Calculated properties

Pd$_3$PtSiGe$_3$ (Imm2) / DFT-r2SCAN / cell volume per atom 15.4 Å3/atom
BaCoO$_2$ (P3$_1$21) / rigid-ion Morse (force field) / cell volume per atom 17.3 Å3/atom [experimental value: volume 16.62 Å³/atom (diffraction)]
Mg$_2$SSe (P$\bar{4}$m2) / DFT-PBEsol / cell volume per atom 24.3 Å3/atom
Pb$_5$Se$_2$Te$_3$ (C2/m) / SevenNet-0 (machine-learned potential) / cell volume per atom 33.3 Å3/atom
TaSiC$_2$ (P6$_3$mc) / PET-OMat-S (machine-learned potential) / cell volume per atom 12.4 Å3/atom
fcc Cu / DFT-PBE / cell volume per atom 12.0 Å3/atom [experimental value: volume 11.81 Å³/atom (diffraction)]
orthorhombic NiGe (Pnma) / DFT-PBEsol / cell volume per atom 13.1 Å3/atom [experimental value: volume 13.40 Å³/atom (diffraction)]
PdPtGe (Pm) / DFT-r2SCAN / cell volume per atom 15.3 Å3/atom
tetragonal SnO / rev-vdW-DF2 / cell volume per atom 17.9 Å3/atom [experimental value: volume 18.13 Å³/atom (296 K, diffraction)]
GeSi3 (P3m1) / GFN1-xTB (tight binding) / cell volume per atom 22.6 Å3/atom
HfTa$_3$O$_8$ (C2/m) / PET-OMat-S (machine-learned potential) / cell volume per atom 12.2 Å3/atom
TiAl$_2$N$_3$ (Pmmn) / DFT-PBEsol / cell volume per atom 8.7 Å3/atom
Sc$_2$NiAl$_3$ (P$\bar{3}$m1) / PET-OMat-S (machine-learned potential) / cell volume per atom 16.8 Å3/atom
Sc2Al2SiO8 (C2/m) / SevenNet-0 (machine-learned potential) / cell volume per atom 10.4 Å3/atom
Mg$_2$In$_3$AlO$_8$ (R$\bar{3}$m) / MACE-MPA-0 (machine-learned potential) / cell volume per atom 12.3 Å3/atom
ZrSnSiGeO$_8$ (Pmmm) / DFT-PBEsol / cell volume per atom 10.7 Å3/atom
MgHg$_3$O$_4$ (P3m1) / r²SCAN+D4 / cell volume per atom 15.7 Å3/atom
ScIn2AlN4 (Cm) / DFT-r2SCAN / cell volume per atom 13.9 Å3/atom
alpha-PbO (P4/nmm) / DFT (LDA) / cell volume per atom 18.8 Å3/atom [experimental value: volume 19.68 Å³/atom (77 K, diffraction)]
WC-type NbN (P-6m2) / DFT-PBEsol / cell volume per atom 10.6 Å3/atom [experimental value: volume 10.44 Å³/atom (diffraction)]
Ga$_4$Al$_3$InSb$_8$ (P3m1) / MACE-MPA-0 (machine-learned potential) / cell volume per atom 30.5 Å3/atom
Ti$_2$MoWS$_8$ (Pm) / rev-vdW-DF2 / cell volume per atom 18.2 Å3/atom
Zr$_3$TaC$_4$ (Pm$\bar{3}$m) / PET-OMAD-S (machine-learned potential) / cell volume per atom 12.2 Å3/atom
YAlN$_2$ (P3m1) / DFT-PBEsol / cell volume per atom 14.0 Å3/atom
MoSiC$_2$ (P6$_3$mc) / PET-OMat-S (machine-learned potential) / cell volume per atom 11.7 Å3/atom
Hf$_2$Ti$_2$NbC$_5$ (Imm2) / DFT-PBEsol / cell volume per atom 11.1 Å3/atom
Sc$_4$GaN$_5$ (C2/m) / PET-OMat-S (machine-learned potential) / cell volume per atom 11.2 Å3/atom
VMo3Te2S6 (Pm) / rVV10 / cell volume per atom 20.7 Å3/atom
AlNbO4 (Cmc21) / DFT-PBE / cell volume per atom 12.3 Å3/atom
PdSn (Pnma) / DFT-PBE / cell volume per atom 20.0 Å3/atom [experimental value: volume 18.74 Å³/atom (diffraction)]
YTaC2 (R-3m) / DFT-r2SCAN / cell volume per atom 13.2 Å3/atom
bcc Fe (Im-3m) / DFT-PBEsol / cell volume per atom 10.8 Å3/atom [experimental value: volume 11.76 Å³/atom (298 K, diffraction)]